When Al$_{2}$SiO$_{5}$ in Cmcm is calculated with hybrid DFT (HSE06), the computed band gap is 7.71 eV. When Al2SiO5 (Pnma) is measured, the band gap is 9.1 eV (single crystal, XPS valence edge plus core-level electron energy loss onset).
We ran hybrid DFT (HSE06) on half-Heusler YPdSb and found that its computed band gap is 0.44 eV.
When InTiWN$_{2}$ in C2/m is calculated with DFT (r2SCAN), the computed band gap is 0.00 eV.
When zinc molybdate (ZnMoO$_{4}$) in I$\bar{4}$ is calculated with DFT (r2SCAN), the computed band gap is 4.83 eV. In the lab, ZnMoO4 (wolframite, P2/c) shows a band gap of 3.22 eV.
We ran DFT (r2SCAN) on TmY$_{3}$Se$_{3}$S$_{3}$ in I2$_{1}$3 (remark: 4f levels left out) and found that its computed band gap is 2.32 eV.
When MoFeGe in F$\bar{4}$3m is calculated with r2SCAN+rVV10, the computed band gap is 0.00 eV.
We ran hybrid DFT (HSE06) on Rb3SmSb2 in Pccm (remark: 4f levels left out) and found that its computed band gap is 1.44 eV.
When Co$_{2}$Al$_{2}$S$_{5}$ in R3m is calculated with r2SCAN+rVV10, the computed band gap is 0.60 eV.